DFT results

Task: estimate the HSE06 result for NbBO4 (I41/amd, tetragonal) (temperature: 300).
Answer: BTE-calculated κ_latt in the direction of easiest heat flow at room temperature (DFT-HSE06) 49.60 W/(m K), isotropic average of κl at room temperature in the absence of isotopic disorder (HSE06 Boltzmann transport calculation) 40.75 W/(m K), four-phonon scattering fraction for heat-carrying phonons at room temperature (BTE, HSE06) 2.4 %, phonon mean free path at 50% cumulative lattice thermal conductivity at room temperature (BTE, HSE06) 110.1 nm, lattice thermal conductivity along the a axis at room temperature from the Boltzmann transport equation with HSE06 36.03 W/(m K) and BTE-calculated LTC along the b axis at room temperature using HSE06 36.03 W/(m K)

Q: What does HSE06 give for full-Heusler TiFe2Ge (Fm-3m, cubic) (temperature: 300)?
A: The BTE-calculated κ_latt in the direction of easiest heat flow at room temperature (DFT-HSE06) is 49.31 W/(m K), the isotropic average of κl at room temperature in the absence of isotopic disorder (HSE06 Boltzmann transport calculation) is 65.32 W/(m K), the four-phonon scattering fraction for heat-carrying phonons at room temperature (BTE, HSE06) is 7.5 %, the phonon mean free path at 50% cumulative lattice thermal conductivity at room temperature (BTE, HSE06) is 52.1 nm, the lattice thermal conductivity along the a axis at room temperature from the Boltzmann transport equation with HSE06 is 49.31 W/(m K) and the BTE-calculated LTC along the b axis at room temperature using HSE06 is 49.31 W/(m K).

Task: estimate the HSE06 result for zinc-blende CdSe (temperature: 300).
Answer: BTE-calculated κ_latt in the direction of easiest heat flow at room temperature (DFT-HSE06) 10.19 W/(m K), isotropic average of κl at room temperature in the absence of isotopic disorder (HSE06 Boltzmann transport calculation) 10.48 W/(m K), four-phonon scattering fraction for heat-carrying phonons at room temperature (BTE, HSE06) 31.9 %, phonon mean free path at 50% cumulative lattice thermal conductivity at room temperature (BTE, HSE06) 250.6 nm, lattice thermal conductivity along the a axis at room temperature from the Boltzmann transport equation with HSE06 10.19 W/(m K) and BTE-calculated LTC along the b axis at room temperature using HSE06 10.19 W/(m K)
Experiment gives CdSe (hexagonal, point group 6mm, P63mc) a thermal conductivity of 6.2 W/(m K) (single crystal, in the basal plane, 293 K).

Task: estimate the HSE06 result for Al2BeS4 (Fd-3m, cubic) (temperature: 300).
Answer: BTE-calculated κ_latt in the direction of easiest heat flow at room temperature (DFT-HSE06) 15.33 W/(m K), isotropic average of κl at room temperature in the absence of isotopic disorder (HSE06 Boltzmann transport calculation) 15.47 W/(m K), four-phonon scattering fraction for heat-carrying phonons at room temperature (BTE, HSE06) 3.9 %, phonon mean free path at 50% cumulative lattice thermal conductivity at room temperature (BTE, HSE06) 53.0 nm, lattice thermal conductivity along the a axis at room temperature from the Boltzmann transport equation with HSE06 15.33 W/(m K) and BTE-calculated LTC along the b axis at room temperature using HSE06 15.33 W/(m K)

Q: What does HSE06 give for Bi2RbCs (P21, monoclinic) (temperature: 300)?
A: The BTE-calculated κ_latt in the direction of easiest heat flow at room temperature (DFT-HSE06) is 0.32 W/(m K), the isotropic average of κl at room temperature in the absence of isotopic disorder (HSE06 Boltzmann transport calculation) is 0.20 W/(m K), the four-phonon scattering fraction for heat-carrying phonons at room temperature (BTE, HSE06) is 13.0 %, the phonon mean free path at 50% cumulative lattice thermal conductivity at room temperature (BTE, HSE06) is 4.9 nm, the lattice thermal conductivity along the a axis at room temperature from the Boltzmann transport equation with HSE06 is 0.32 W/(m K) and the BTE-calculated LTC along the b axis at room temperature using HSE06 is 0.15 W/(m K).

Q: What does HSE06 give for AlCuSi2As4 (P-42c, tetragonal)?
A: The BTE-calculated κ_latt in the direction of easiest heat flow at room temperature (DFT-HSE06) is 28.02 W/(m K).

Task: estimate the HSE06 result for ZnCdSe2 (P-4m2, tetragonal) (temperature: 300).
Answer: BTE-calculated κ_latt in the direction of easiest heat flow at room temperature (DFT-HSE06) 7.94 W/(m K), isotropic average of κl at room temperature in the absence of isotopic disorder (HSE06 Boltzmann transport calculation) 8.01 W/(m K), four-phonon scattering fraction for heat-carrying phonons at room temperature (BTE, HSE06) 15.4 %, phonon mean free path at 50% cumulative lattice thermal conductivity at room temperature (BTE, HSE06) 134.3 nm, lattice thermal conductivity along the a axis at room temperature from the Boltzmann transport equation with HSE06 7.94 W/(m K) and BTE-calculated LTC along the b axis at room temperature using HSE06 7.94 W/(m K)

Q: What does HSE06 give for TaAlZn2N4 (I-42m, tetragonal) (temperature: 300)?
A: The BTE-calculated κ_latt in the direction of easiest heat flow at room temperature (DFT-HSE06) is 45.58 W/(m K), the isotropic average of κl at room temperature in the absence of isotopic disorder (HSE06 Boltzmann transport calculation) is 45.88 W/(m K), the four-phonon scattering fraction for heat-carrying phonons at room temperature (BTE, HSE06) is 4.0 %, the phonon mean free path at 50% cumulative lattice thermal conductivity at room temperature (BTE, HSE06) is 242.3 nm, the lattice thermal conductivity along the a axis at room temperature from the Boltzmann transport equation with HSE06 is 45.58 W/(m K) and the BTE-calculated LTC along the b axis at room temperature using HSE06 is 45.58 W/(m K).

Q: What does HSE06 give for SnK2TeO6 (R3, rhombohedral) (temperature: 300)?
A: The BTE-calculated κ_latt in the direction of easiest heat flow at room temperature (DFT-HSE06) is 6.93 W/(m K), the isotropic average of κl at room temperature in the absence of isotopic disorder (HSE06 Boltzmann transport calculation) is 5.44 W/(m K), the four-phonon scattering fraction for heat-carrying phonons at room temperature (BTE, HSE06) is 7.0 %, the phonon mean free path at 50% cumulative lattice thermal conductivity at room temperature (BTE, HSE06) is 38.9 nm, the lattice thermal conductivity along the a axis at room temperature from the Boltzmann transport equation with HSE06 is 6.93 W/(m K) and the BTE-calculated LTC along the b axis at room temperature using HSE06 is 6.93 W/(m K).

Q: What does HSE06 give for InZn2PSe2 (P3m1, trigonal) (temperature: 300)?
A: The BTE-calculated κ_latt in the direction of easiest heat flow at room temperature (DFT-HSE06) is 13.90 W/(m K), the isotropic average of κl at room temperature in the absence of isotopic disorder (HSE06 Boltzmann transport calculation) is 14.05 W/(m K), the four-phonon scattering fraction for heat-carrying phonons at room temperature (BTE, HSE06) is 14.8 %, the phonon mean free path at 50% cumulative lattice thermal conductivity at room temperature (BTE, HSE06) is 118.8 nm, the lattice thermal conductivity along the a axis at room temperature from the Boltzmann transport equation with HSE06 is 13.90 W/(m K) and the BTE-calculated LTC along the b axis at room temperature using HSE06 is 13.90 W/(m K).

Task: estimate the HSE06 result for CaLiN (P21/c, monoclinic) (temperature: 300).
Answer: BTE-calculated κ_latt in the direction of easiest heat flow at room temperature (DFT-HSE06) 2.74 W/(m K), isotropic average of κl at room temperature in the absence of isotopic disorder (HSE06 Boltzmann transport calculation) 2.22 W/(m K), four-phonon scattering fraction for heat-carrying phonons at room temperature (BTE, HSE06) 13.3 %, phonon mean free path at 50% cumulative lattice thermal conductivity at room temperature (BTE, HSE06) 12.7 nm, lattice thermal conductivity along the a axis at room temperature from the Boltzmann transport equation with HSE06 1.80 W/(m K) and BTE-calculated LTC along the b axis at room temperature using HSE06 2.74 W/(m K)

Task: estimate the HSE06 result for SnGaNaP2 (P63mc, hexagonal) (temperature: 300).
Answer: BTE-calculated κ_latt in the direction of easiest heat flow at room temperature (DFT-HSE06) 6.00 W/(m K), isotropic average of κl at room temperature in the absence of isotopic disorder (HSE06 Boltzmann transport calculation) 4.57 W/(m K), four-phonon scattering fraction for heat-carrying phonons at room temperature (BTE, HSE06) 17.3 %, phonon mean free path at 50% cumulative lattice thermal conductivity at room temperature (BTE, HSE06) 24.8 nm, lattice thermal conductivity along the a axis at room temperature from the Boltzmann transport equation with HSE06 6.00 W/(m K) and BTE-calculated LTC along the b axis at room temperature using HSE06 6.00 W/(m K)

Task: estimate the HSE06 result for RhCuO2 (P63/mmc, hexagonal).
Answer: BTE-calculated κ_latt in the direction of easiest heat flow at room temperature (DFT-HSE06) 110.15 W/(m K)

Q: What does HSE06 give for PtSiS (Pca21, orthorhombic) (temperature: 300)?
A: The BTE-calculated κ_latt in the direction of easiest heat flow at room temperature (DFT-HSE06) is 48.02 W/(m K), the isotropic average of κl at room temperature in the absence of isotopic disorder (HSE06 Boltzmann transport calculation) is 41.85 W/(m K), the four-phonon scattering fraction for heat-carrying phonons at room temperature (BTE, HSE06) is 3.5 %, the phonon mean free path at 50% cumulative lattice thermal conductivity at room temperature (BTE, HSE06) is 232.3 nm, the lattice thermal conductivity along the a axis at room temperature from the Boltzmann transport equation with HSE06 is 42.58 W/(m K) and the BTE-calculated LTC along the b axis at room temperature using HSE06 is 31.42 W/(m K).

Q: What does HSE06 give for PtPdS2 (P42/m, tetragonal)?
A: The BTE-calculated κ_latt in the direction of easiest heat flow at room temperature (DFT-HSE06) is 32.22 W/(m K).

Q: What does HSE06 give for IrVB2O6 (R-3, rhombohedral) (temperature: 300, grain: 50) (remark: without scattering by spins)?
A: The BTE-calculated κ_latt in the direction of easiest heat flow at room temperature (DFT-HSE06) is 46.88 W/(m K), the isotropic average of κl at room temperature in the absence of isotopic disorder (HSE06 Boltzmann transport calculation) is 41.79 W/(m K), the lattice thermal conductivity along the a axis at room temperature from the Boltzmann transport equation with HSE06 is 46.88 W/(m K), the BTE-calculated LTC along the b axis at room temperature using HSE06 is 46.88 W/(m K) and the κL,c (300 K, BTE, HSE06) is 29.92 W/(m K).

Task: estimate the HSE06 result for AlBe2CuTe4 (I-4, tetragonal) (temperature: 300).
Answer: BTE-calculated κ_latt in the direction of easiest heat flow at room temperature (DFT-HSE06) 18.07 W/(m K), isotropic average of κl at room temperature in the absence of isotopic disorder (HSE06 Boltzmann transport calculation) 18.54 W/(m K), four-phonon scattering fraction for heat-carrying phonons at room temperature (BTE, HSE06) 9.8 %, phonon mean free path at 50% cumulative lattice thermal conductivity at room temperature (BTE, HSE06) 240.2 nm, lattice thermal conductivity along the a axis at room temperature from the Boltzmann transport equation with HSE06 18.07 W/(m K) and BTE-calculated LTC along the b axis at room temperature using HSE06 18.07 W/(m K)

Task: estimate the HSE06 result for Hf2GaSbO8 (Immm, orthorhombic) (temperature: 300).
Answer: BTE-calculated κ_latt in the direction of easiest heat flow at room temperature (DFT-HSE06) 19.59 W/(m K), isotropic average of κl at room temperature in the absence of isotopic disorder (HSE06 Boltzmann transport calculation) 17.49 W/(m K), four-phonon scattering fraction for heat-carrying phonons at room temperature (BTE, HSE06) 4.6 %, phonon mean free path at 50% cumulative lattice thermal conductivity at room temperature (BTE, HSE06) 56.2 nm, lattice thermal conductivity along the a axis at room temperature from the Boltzmann transport equation with HSE06 17.54 W/(m K) and BTE-calculated LTC along the b axis at room temperature using HSE06 15.00 W/(m K)

Task: estimate the HSE06 result for RhCrF6 (P312, trigonal) (temperature: 300) (remark: without scattering by spins).
Answer: BTE-calculated κ_latt in the direction of easiest heat flow at room temperature (DFT-HSE06) 22.21 W/(m K), isotropic average of κl at room temperature in the absence of isotopic disorder (HSE06 Boltzmann transport calculation) 17.48 W/(m K), lattice thermal conductivity along the a axis at room temperature from the Boltzmann transport equation with HSE06 15.10 W/(m K), BTE-calculated LTC along the b axis at room temperature using HSE06 15.10 W/(m K) and κL,c (300 K, BTE, HSE06) 22.21 W/(m K)

Q: What does HSE06 give for CoAlB2O6 (R-3, rhombohedral) (temperature: 300)?
A: The BTE-calculated κ_latt in the direction of easiest heat flow at room temperature (DFT-HSE06) is 49.51 W/(m K), the isotropic average of κl at room temperature in the absence of isotopic disorder (HSE06 Boltzmann transport calculation) is 46.70 W/(m K), the four-phonon scattering fraction for heat-carrying phonons at room temperature (BTE, HSE06) is 2.0 %, the phonon mean free path at 50% cumulative lattice thermal conductivity at room temperature (BTE, HSE06) is 61.8 nm, the lattice thermal conductivity along the a axis at room temperature from the Boltzmann transport equation with HSE06 is 49.51 W/(m K) and the BTE-calculated LTC along the b axis at room temperature using HSE06 is 49.51 W/(m K).

Q: What does HSE06 give for BeI2 (Fdd2) (temperature: 300)?
A: The BTE-calculated κ_latt in the direction of easiest heat flow at room temperature (DFT-HSE06) is 0.57 W/(m K), the isotropic average of κl at room temperature in the absence of isotopic disorder (HSE06 Boltzmann transport calculation) is 0.44 W/(m K), the four-phonon scattering fraction for heat-carrying phonons at room temperature (BTE, HSE06) is 26.0 %, the phonon mean free path at 50% cumulative lattice thermal conductivity at room temperature (BTE, HSE06) is 9.5 nm, the lattice thermal conductivity along the a axis at room temperature from the Boltzmann transport equation with HSE06 is 0.57 W/(m K) and the BTE-calculated LTC along the b axis at room temperature using HSE06 is 0.44 W/(m K).

Q: What does HSE06 give for NiCl2O6 (P21, monoclinic) (temperature: 300) (remark: without scattering by spins)?
A: The BTE-calculated κ_latt in the direction of easiest heat flow at room temperature (DFT-HSE06) is 1.19 W/(m K), the isotropic average of κl at room temperature in the absence of isotopic disorder (HSE06 Boltzmann transport calculation) is 0.94 W/(m K), the lattice thermal conductivity along the a axis at room temperature from the Boltzmann transport equation with HSE06 is 1.11 W/(m K), the BTE-calculated LTC along the b axis at room temperature using HSE06 is 0.57 W/(m K) and the κL,c (300 K, BTE, HSE06) is 1.14 W/(m K).

Q: What does HSE06 give for Ca2Ge3O8 (R-3m, rhombohedral) (temperature: 300)?
A: The BTE-calculated κ_latt in the direction of easiest heat flow at room temperature (DFT-HSE06) is 16.70 W/(m K), the isotropic average of κl at room temperature in the absence of isotopic disorder (HSE06 Boltzmann transport calculation) is 15.36 W/(m K), the four-phonon scattering fraction for heat-carrying phonons at room temperature (BTE, HSE06) is 1.9 %, the phonon mean free path at 50% cumulative lattice thermal conductivity at room temperature (BTE, HSE06) is 60.1 nm, the lattice thermal conductivity along the a axis at room temperature from the Boltzmann transport equation with HSE06 is 16.70 W/(m K) and the BTE-calculated LTC along the b axis at room temperature using HSE06 is 16.70 W/(m K).

Q: What does HSE06 give for Hf4WO11 (C2) (temperature: 300)?
A: The BTE-calculated κ_latt in the direction of easiest heat flow at room temperature (DFT-HSE06) is 9.83 W/(m K), the isotropic average of κl at room temperature in the absence of isotopic disorder (HSE06 Boltzmann transport calculation) is 6.43 W/(m K), the four-phonon scattering fraction for heat-carrying phonons at room temperature (BTE, HSE06) is 7.3 %, the phonon mean free path at 50% cumulative lattice thermal conductivity at room temperature (BTE, HSE06) is 36.3 nm, the lattice thermal conductivity along the a axis at room temperature from the Boltzmann transport equation with HSE06 is 4.34 W/(m K) and the BTE-calculated LTC along the b axis at room temperature using HSE06 is 9.83 W/(m K).

Q: What does HSE06 give for Pt2Pr2O7 (Fd-3m, cubic) (temperature: 300)?
A: The BTE-calculated κ_latt in the direction of easiest heat flow at room temperature (DFT-HSE06) is 13.81 W/(m K), the isotropic average of κl at room temperature in the absence of isotopic disorder (HSE06 Boltzmann transport calculation) is 13.83 W/(m K), the four-phonon scattering fraction for heat-carrying phonons at room temperature (BTE, HSE06) is 6.0 %, the phonon mean free path at 50% cumulative lattice thermal conductivity at room temperature (BTE, HSE06) is 135.3 nm, the lattice thermal conductivity along the a axis at room temperature from the Boltzmann transport equation with HSE06 is 13.81 W/(m K) and the BTE-calculated LTC along the b axis at room temperature using HSE06 is 13.81 W/(m K).

Q: What does HSE06 give for CuAl2Si2As5 (C2)?
A: The BTE-calculated κ_latt in the direction of easiest heat flow at room temperature (DFT-HSE06) is 25.05 W/(m K).

Task: estimate the HSE06 result for MgAgSb (I-4c2) (temperature: 300) (remark: k-mesh untested).
Answer: BTE-calculated κ_latt in the direction of easiest heat flow at room temperature (DFT-HSE06) 0.58 W/(m K), isotropic average of κl at room temperature in the absence of isotopic disorder (HSE06 Boltzmann transport calculation) 0.56 W/(m K), lattice thermal conductivity along the a axis at room temperature from the Boltzmann transport equation with HSE06 0.55 W/(m K), BTE-calculated LTC along the b axis at room temperature using HSE06 0.55 W/(m K) and κL,c (300 K, BTE, HSE06) 0.58 W/(m K)
As measured, MgAgSb (I-4c2) has a thermal conductivity of 0.85 W/(m K) (300 K, less the electrons' part, fit to measured lattice thermal conductivity).

Task: estimate the HSE06 result for cubic GaN (temperature: 300).
Answer: BTE-calculated κ_latt in the direction of easiest heat flow at room temperature (DFT-HSE06) 226.37 W/(m K), isotropic average of κl at room temperature in the absence of isotopic disorder (HSE06 Boltzmann transport calculation) 326.15 W/(m K), four-phonon scattering fraction for heat-carrying phonons at room temperature (BTE, HSE06) 5.6 %, phonon mean free path at 50% cumulative lattice thermal conductivity at room temperature (BTE, HSE06) 285.6 nm, lattice thermal conductivity along the a axis at room temperature from the Boltzmann transport equation with HSE06 226.37 W/(m K) and BTE-calculated LTC along the b axis at room temperature using HSE06 226.37 W/(m K)
Experiment gives GaN (P63mc) a thermal conductivity of 2 W/(cm K) (single crystal, 1e+18 carriers per cm³, in the basal plane, 298 K, n-type, laser flash).

Task: estimate the HSE06 result for InCsSi7Te12 (P1, triclinic) (temperature: 300).
Answer: BTE-calculated κ_latt in the direction of easiest heat flow at room temperature (DFT-HSE06) 0.19 W/(m K), isotropic average of κl at room temperature in the absence of isotopic disorder (HSE06 Boltzmann transport calculation) 0.17 W/(m K), four-phonon scattering fraction for heat-carrying phonons at room temperature (BTE, HSE06) 37.6 %, phonon mean free path at 50% cumulative lattice thermal conductivity at room temperature (BTE, HSE06) 7.2 nm, lattice thermal conductivity along the a axis at room temperature from the Boltzmann transport equation with HSE06 0.17 W/(m K) and BTE-calculated LTC along the b axis at room temperature using HSE06 0.17 W/(m K)

Q: What does HSE06 give for SrCaO4 (C2, monoclinic)?
A: The BTE-calculated κ_latt in the direction of easiest heat flow at room temperature (DFT-HSE06) is 5.78 W/(m K).

Task: estimate the HSE06 result for ZnSi3P2 (I-4m2, tetragonal) (temperature: 300).
Answer: BTE-calculated κ_latt in the direction of easiest heat flow at room temperature (DFT-HSE06) 45.55 W/(m K), isotropic average of κl at room temperature in the absence of isotopic disorder (HSE06 Boltzmann transport calculation) 41.69 W/(m K), four-phonon scattering fraction for heat-carrying phonons at room temperature (BTE, HSE06) 6.4 %, phonon mean free path at 50% cumulative lattice thermal conductivity at room temperature (BTE, HSE06) 420.6 nm, lattice thermal conductivity along the a axis at room temperature from the Boltzmann transport equation with HSE06 45.55 W/(m K) and BTE-calculated LTC along the b axis at room temperature using HSE06 45.55 W/(m K)

Q: What does HSE06 give for AlSrGeBO6 (P21/c, monoclinic)?
A: The BTE-calculated κ_latt in the direction of easiest heat flow at room temperature (DFT-HSE06) is 4.51 W/(m K).